Simulation summary

Crystal  Space group  System  lab value  Method  Remark  Result
cadmium manganese tin oxide (CdMn2SnO6)  R3  -  -  r2SCAN  -  magnetic moment 0.8 μB per atom
PbSe  I4/mmm  at 2 GPa  -  r2SCAN+rVV10  without LO-TO splitting  top zone-centre optical mode 160 1/cm
Li2NaSe8S  Imm2  -  -  MS1  doubtful: it includes the strain energy of another functional's geometry  excess enthalpy over a mechanical mixture of Imm2 NaLi2Se9 and Imm2 NaLi2S9 16.14 meV per atom
Ba3S2Te  P-3m1  -  -  HSE06  -  calculated bandgap energy 2.3 eV
LiAg3I4  I-42m  +3% biaxial strain in the (001) plane, other dimensions held  -  r2SCAN  -  ε(0) 7
ordered In0.2Ga0.4Al0.4Sb  Cm  -  -  PET-OMat-S (machine-learned potential)  -  lowest optical phonon frequency at Γ (imaginary shown as negative) 39.00 1/cm
rock-salt MgTe  -  -  -  r2SCAN  -  Voigt–Reuss–Hill shear modulus 34.21 GPa; polycrystalline Young's modulus (Hill) 83.75 GPa; single-crystal elastic constant C11 95.63 GPa; single-crystal elastic constant C12 28.01 GPa; single-crystal elastic constant C44 34.48 GPa; maximum zone-centre vibrational frequency of the computational cell 168.2 1/cm
Ru-Cu-Al compound RuCuAl  P4/nmm  same cell size and shape as FeCuAl  -  SevenNet-0 (machine-learned potential)  -  lowest optical phonon frequency at Γ (imaginary shown as negative) 122.8 1/cm
chalcopyrite Ga0.5Al0.5As  -  -  -  LDA  doubtful: it includes the strain energy of another functional's geometry  relative energy vs. the P-4m2 polymorph -0.58 meV per atom
InVTiHfC  Pmmm  -  -  HSE06  -  mean atomic volume 15 Å³ per atom
ZnCP2  C2/m  -  -  rVV10  -  density of states within about 0.4 eV of the Fermi energy 0.385 states/eV per atom; Voigt–Reuss–Hill shear modulus 11.75 GPa; polycrystalline Young's modulus (Hill) 32.48 GPa; maximum zone-centre vibrational frequency of the computational cell 1213 1/cm; Hill-averaged Poisson ratio 0.382
SrSiO3  P212121  -  SrSiO3 (Pm-3m): bulk modulus 211 GPa (diamond-anvil cell P-V data)  SevenNet-0+D3(BJ) (machine-learned potential)  -  bulk elastic modulus 57 GPa